How well do first-principles methods describe Li6CuB4O10 (P1)?

Volume
- experiment: 9.40 Å³/atom (153 K, diffraction)
- calculated, DFT (r2SCAN): 9.26 Å³/atom
- calculated, r2SCAN+U: 9.24 Å³/atom